{"formula": "rock-salt PbTe", "sg": "Fm-3m, #225", "xc": "GGA-PBE", "V/N [Å³/atom]": 35, "observed": "volume 33.36 Å³/atom (120 K, diffraction)"}
{"formula": "Nowotny–Juza LiNZn", "case": "at 5 GPa", "xc": "GGA-PBEsol", "V/N [Å³/atom]": 9, "observed": "LiNZn (F-43m) at ambient pressure: volume 9.67 Å³/atom (diffraction)"}
{"formula": "face-centered cubic Sr", "xc": "revPBE", "V/N [Å³/atom]": 51, "observed": "volume 56.32 Å³/atom (diffraction)"}
{"formula": "BeZnS2", "sg": "P3m1", "case": "-3% biaxial strain in the (0001) plane", "xc": "GGA-PBE", "V/N [Å³/atom]": 17}
{"formula": "HfP2", "sg": "P6/mmm, #191", "xc": "r²SCAN", "V/N [Å³/atom]": 16}
{"formula": "rock-salt CdTe", "xc": "LAK", "V/N [Å³/atom]": 30, "observed": "CdTe (F-43m): volume 34.01 Å³/atom (diffraction)"}
{"formula": "AlBNP", "sg": "P3m1", "xc": "PET-MAD-S 1.6+D3(BJ) (machine-learned potential)", "V/N [Å³/atom]": 11}
{"formula": "beta-N3Na", "case": "started as R-3m", "xc": "vdW-DF-C09", "V/N [Å³/atom]": 14}
{"formula": "AlBP2", "sg": "R3m, #160", "xc": "TPSS", "V/N [Å³/atom]": 16}
{"formula": "AlB2-type YB2", "sg": "P6/mmm", "xc": "rev-vdW-DF2", "V/N [Å³/atom]": 12, "observed": "volume 12.12 Å³/atom (diffraction)"}
{"formula": "In", "sg": "I4/mmm, #139", "xc": "PET-OMAD-S (machine-learned potential)", "remark": "doubtful: it relaxed to a cell whose proportions differ from the given one's by over 8%", "V/N [Å³/atom]": 26, "observed": "volume 26.02 Å³/atom (diffraction)"}
{"formula": "face-centered cubic Ir", "xc": "r²SCAN", "V/N [Å³/atom]": 14, "observed": "volume 14.15 Å³/atom (diffraction)"}